Q: What does r2SCAN meta-GGA give for MoPtSi (space group Pnma)?
A: The magnetic moment is 0.0 Bohr magnetons per atom.

Experiment gives ZrO2 (monoclinic, P21/c) a smallest direct gap of 5.3 eV (electron energy loss spectroscopy).
Q: What does DFT (PBE) give for zirconium oxide (space group #15)?
A: The calculated minimum direct energy gap is 4.01 eV.

Task: estimate the DFT (PBEsol) result for Ca₂Hg₂FeO₅ (space group #166).
Answer: ΔH_f -1.7 eV per atom

Q: What does HSEsol give for TlAg3S2 (space group P-3m1)?
A: The calculated minimum direct energy gap is 2.12 eV, the mass per unit volume is 6.54 g/cm^3 and the energy above the convex hull of competing phases is 59 meV/atom.